{"compound": "Mn6WFe", "space_group": "Amm2", "method": "MACE-MPA-0 (machine-learned potential)", "atomic volume [Å³ per atom]": 11.8}
{"compound": "Ni2InSn3", "space_group": "Pn-3m", "method": "r2SCAN meta-GGA", "atomic volume [Å³ per atom]": 19.8}
{"compound": "orthorhombic PdPt3Ti4", "space_group": "Fmm2", "method": "PET-OMAD-S (machine-learned potential)", "atomic volume [Å³ per atom]": 15.1}
{"compound": "tetragonal Pt2SnU2", "space_group": "P4/mbm", "method": "SevenNet-0 (machine-learned potential)", "atomic volume [Å³ per atom]": 22.3}
{"compound": "rhombohedral Co2Ni3Pt2", "space_group": "R3m", "method": "SevenNet-l3i5 (machine-learned potential)", "atomic volume [Å³ per atom]": 12.7}
{"compound": "triclinic MoZr5", "space_group": "P-1", "method": "HSE06 hybrid DFT", "atomic volume [Å³ per atom]": 21.9}
{"compound": "tetragonal FeIr2Pt", "space_group": "I-4m2", "method": "DFT (PBEsol)", "atomic volume [Å³ per atom]": 13.7}
{"compound": "Cs2RbK2LiBi2", "space_group": "R3m", "method": "HSE06 hybrid DFT", "atomic volume [Å³ per atom]": 43.9}
{"compound": "PbFCl-type CeOCl", "space_group": "P4/nmm", "measured": "volume 19.08 Å³/atom (diffraction)", "method": "PBEsol+U", "atomic volume [Å³ per atom]": 18.7}
{"compound": "orthorhombic AuBr4CuI2Rb2", "space_group": "Fmmm", "method": "HSE06 hybrid DFT", "atomic volume [Å³ per atom]": 36.4}
{"compound": "CaCdPb", "space_group": "P-62m", "method": "PET-OMat-S (machine-learned potential)", "atomic volume [Å³ per atom]": 28.9}
{"compound": "AlB2-type B2Nb", "method": "r2SCAN meta-GGA", "atomic volume [Å³ per atom]": 9.2}
{"compound": "orthorhombic Ba2Bi2Sn", "space_group": "Cmc2_1", "method": "HSE06 hybrid DFT", "atomic volume [Å³ per atom]": 40.4}
{"compound": "Rh3Co2Ru2Ti", "space_group": "Pmm2", "method": "PET-OMat-S (machine-learned potential)", "atomic volume [Å³ per atom]": 13.5}
{"compound": "rhombohedral PdTe", "space_group": "R3m", "measured": "PdTe (P63/mmc): volume 21.17 Å³/atom (diffraction)", "method": "r2SCAN meta-GGA", "atomic volume [Å³ per atom]": 22.7}
{"compound": "tetragonal C2Mo2Ta", "space_group": "P4/mbm", "method": "r2SCAN meta-GGA", "atomic volume [Å³ per atom]": 11.4}
{"compound": "tetragonal CeGeTi", "space_group": "P4/nmm", "method": "DFT (PBEsol)", "atomic volume [Å³ per atom]": 20.7}
{"compound": "orthorhombic B2CoNi", "space_group": "Amm2", "method": "MACE-MPA-0 (machine-learned potential)", "atomic volume [Å³ per atom]": 7.9}
{"compound": "tetragonal O2Sc2Sn", "space_group": "I4/mmm", "method": "rVV10", "atomic volume [Å³ per atom]": 17.5}
{"compound": "orthorhombic AlO4Pt", "space_group": "Pmmm", "method": "BEEF-vdW", "atomic volume [Å³ per atom]": 10.4}
{"compound": "ZnMoO4", "space_group": "P2/c", "measured": "ZnMoO4 (P-1): volume 14.27 Å³/atom (diffraction)", "method": "HSE06 hybrid DFT", "atomic volume [Å³ per atom]": 11.0}
{"compound": "orthorhombic IrSiTi", "space_group": "Pnma", "method": "HSE06 hybrid DFT", "atomic volume [Å³ per atom]": 14.3}
{"compound": "monoclinic S4SnZr", "space_group": "P2_1", "method": "DFT (PBEsol)", "atomic volume [Å³ per atom]": 21.4}
{"compound": "hexagonal AgNdSn", "space_group": "P6_3mc", "method": "r2SCAN meta-GGA", "atomic volume [Å³ per atom]": 26.1}
{"compound": "tetragonal AgTiZr", "space_group": "P4/nmm", "method": "DFT (PBEsol)", "atomic volume [Å³ per atom]": 18.5}
{"compound": "orthorhombic Ag2AsSe3", "space_group": "Imm2", "method": "r2SCAN meta-GGA", "atomic volume [Å³ per atom]": 25.9}
{"compound": "tetragonal GeRu2SiZr", "space_group": "I4mm", "method": "r2SCAN meta-GGA", "atomic volume [Å³ per atom]": 16.0}
{"compound": "hexagonal Mn3NiTa2", "space_group": "P6_3/mmc", "method": "r2SCAN meta-GGA", "atomic volume [Å³ per atom]": 12.8}
{"compound": "monoclinic NPSi2", "space_group": "P2/m", "method": "r2SCAN meta-GGA", "atomic volume [Å³ per atom]": 16.4}
{"compound": "rhombohedral BaCa3Cd8Sr4", "space_group": "R3m", "method": "DFT (PBEsol)", "atomic volume [Å³ per atom]": 34.5}
{"compound": "AlInV2O8", "space_group": "C2/m", "method": "r2SCAN meta-GGA", "atomic volume [Å³ per atom]": 12.1}
{"compound": "rhombohedral AlMg2O6Sb", "space_group": "R3", "method": "DFT (PBEsol)", "atomic volume [Å³ per atom]": 10.1}